| Crystal | Space group | Case | Functional | Volume [Å^3/atom] | expt. |
|---|---|---|---|---|---|
| zirconium tantalum tungsten nitride ZrTaWN₃ | P3m1, trigonal | at p = 5 GPa | r²SCAN | 10.8 | - |
| ordered CdS₀.₅Se₀.₅ | P3m1, trigonal | ε_[0001] = +1.5%, uniaxial | PBEsol | 26.4 | - |
| rhombohedral silver bismuth selenide | R3̄m, rhombohedral | - | PET-MAD-S 1.6 (machine-learned potential) | 24.9 | volume = 24.77 Å³/atom (diffraction) |
| cubic perovskite BaMoO3 | Pm-3m | - | PBEsol | 12.9 | - |